First-principles data

According to r2SCAN+rVV10, Rb2K2P3 (rubidium potassium phosphide) in Cmcm has a cell volume per atom of 31 Å³/atom.
According to r²SCAN, PdAuZn in I4mm has a cell volume per atom of 15 Å³/atom.
At the r2SCAN+U level, NH6FeAs2O8 in P-1 shows a cell volume per atom of 10 Å³/atom. Measurements on it find a volume of 10.08 Å³/atom (298 K, diffraction).
According to r²SCAN, Cs2K3TlF6 (cesium potassium thallium fluoride) in C2/m has a cell volume per atom of 22 Å³/atom.